formula & symmetry & system & method & remark & result & measured \\
\hline
cubic InAlTi$_6$C$_2$ & Fm$\bar{3}$m, no. 225 & - & DFT-PBEsol & - & V/N 14.5 Å³/atom & - \\
Co2ZrSi2 & I4/mmm & at 5 GPa & PET-OMAD-S (machine-learned potential) & - & shear modulus (VRH average) 113.9 GPa; Young's modulus (Voigt–Reuss–Hill average) 288.5 GPa; elastic constant C$_{11}$ 320.5 GPa; elastic constant C$_{12}$ 148.4 GPa; elastic constant C$_{13}$ 140.3 GPa; elastic constant C$_{33}$ 354.8 GPa & - \\
cubic NiSi$_2$ (nickel disilicide) & Fm$\bar{3}$m, no. 225 & - & DFT-PBEsol & - & bulk resistivity at room temperature 11.1 μΩ cm & resistivity = 50 μΩ cm (295 K) \\
antifluorite lithium oxide & - & ε$_{biax}$ = +1.2% in the (111) plane & DFT-PBEsol & - & softest optical mode frequency at q = 0 (negative if unstable) 426.6 cm⁻¹ & - \\
hexagonal YSeH & P$\bar{6}$m2, no. 187 & +2.4% [11$\bar{2}$0] uniaxial strain & DFT-r2SCAN & - & E$_{strain}$ 4.503 meV atom⁻¹; uniaxial stress (tension positive) 3.612 GPa & - \\
tetragonal SnIn$_3$ & I4/mmm, no. 139 & - & DFT-PBEsol & - & E$_{form}$ 0.00 eV/atom & - \\
orthorhombic SnSi$_3$ & Fmm2, no. 42 & - & DFT-PBE & - & V/N 25.2 Å³/atom & - \\
marcasite iron disulfide & Pnnm, no. 58 & +1.5% [001] uniaxial strain & DFT-PBEsol & - & calculated E$_g$ (direct) 1.181 eV & - \\
B2 ruthenium aluminide & Pm$\bar{3}$m, no. 221 & 12 GPa & DFT-PBEsol & - & cell length a 2.927 Å; mass density 8.477 g/cm3; nearest-neighbor distance averaged over all atoms 2.535 Å; shortest Al–neighbor distance in the first coordination shell 2.535 Å; d$_{max}$ from Al to its first coordination shell 2.535 Å; ΔV/V -4.776 % & RuAl (Pm-3m) at ambient pressure: a = 2.992 Å (diffraction); RuAl (CsCl type (B2), Pm-3m) at ambient pressure: density = 7.87 g/cm³ (theoretical density) \\
hexagonal SnNaAs & P6$_3$mc, no. 186 & - & DFT-PBEsol & - & incompressibility 29 GPa & - \\
trigonal In$_3$Ag & P$\bar{3}$m1, no. 164 & - & DFT-PBEsol & - & V/N 23.0 Å³/atom & - \\
rhombohedral MgY & R$\bar{3}$m, no. 166 & - & PET-OMAD-S (machine-learned potential) & - & incompressibility 41 GPa & MgY (Pm-3m): bulk modulus = 42 GPa (Voigt average from measured stiffnesses) \\
cubic Li$_4$ICl$_3$ & Pm$\bar{3}$m, no. 221 & - & DFT-PBEsol & - & shear modulus (VRH average) 19.19 GPa; Young's modulus (Voigt–Reuss–Hill average) 47.38 GPa; maximum zone-centre vibrational frequency of the computational cell 392.2 cm⁻¹; Poisson's ratio (Voigt–Reuss–Hill average) 0.235; longitudinal sound velocity v$_l$ (polycrystalline) 4.411 km s⁻¹; polycrystalline transverse sound velocity 2.597 km s⁻¹ & - \\
L12 Al$_3$Lu & - & - & DFT-r2SCAN & - & average DOS within approximately ±0.2 eV of the Fermi level 0.285 states/eV per atom; mean magnitude of the group velocity on the Fermi surface 8.662 10⁵ m/s; ħω_p (directional average) 6.203 eV; directionally averaged resistivity–mean free path product 13.44 10⁻¹⁶ Ω m² & - \\
tetragonal Hf$_2$Si (dihafnium silicide) & I4/mcm, no. 140 & - & DFT-r2SCAN & - & average DOS within approximately ±0.2 eV of the Fermi level 0.363 states/eV per atom & - \\
rock-salt titanium nitride & - & - & DFT-PBEsol & - & incompressibility 301 GPa & bulk modulus = 325 GPa (cubic) \\
trigonal Al$_3$ScN$_4$ & P3m1, no. 156 & - & DFT-r2SCAN & - & calculated E$_g$ (direct) 3.386 eV & - \\
rhombohedral Ba$_2$N (dibarium nitride) & R$\bar{3}$m, no. 166 & ε$_{biax}$ = +1% in the (0001) plane & DFT-PBEsol & without LO-TO splitting & top zone-centre optical mode 314 cm⁻¹ & - \\
InAl2NAs2 & I-4m2 & - & DFT-HSE06 & - & calculated electronic band gap 0.42 eV & - \\
tetragonal Ni$_2$LaP$_2$ & I4/mmm, no. 139 & - & DFT-PBEsol & - & average DOS within approximately ±0.2 eV of the Fermi level 0.365 states/eV per atom; shear modulus (VRH average) 85.91 GPa; Young's modulus (Voigt–Reuss–Hill average) 213.8 GPa; elastic constant C$_{11}$ 270.6 GPa; elastic constant C$_{12}$ 79.44 GPa; elastic constant C$_{13}$ 96.51 GPa & - \\
wurtzite BeO & P63mc & at 12 GPa & DFT-PBEsol & - & V/N 6.6 Å³/atom & BeO (P63mc) at ambient pressure: volume = 6.90 Å³/atom (diffraction) \\
rhombohedral InGaN$_2$ & R$\bar{3}$m, no. 166 & - & DFT-PBEsol & - & m$_e$* 0.28 m_0 & - \\
hcp ruthenium & - & 4.5 GPa & DFT (LDA) & - & average DOS within approximately ±0.2 eV of the Fermi level 0.727 states/eV per atom; mean magnitude of the group velocity on the Fermi surface 7.308 10⁵ m/s; shear modulus (VRH average) 229.0 GPa; Young's modulus (Voigt–Reuss–Hill average) 575.5 GPa; elastic constant C$_{11}$ 691.4 GPa; elastic constant C$_{12}$ 243.6 GPa & Ru (P63/mmc) at ambient pressure: shear modulus = 172.6 GPa, Young's modulus = 411.88 GPa; Ru (hcp, P63/mmc) at ambient pressure: C11 = 563 GPa (300 K), C12 = 188 GPa (300 K) \\
rhombohedral InScN$_2$ & R$\bar{3}$m, no. 166 & - & GW (G0W0@PBE) & - & calculated E$_g$ (direct) 3.338 eV & - \\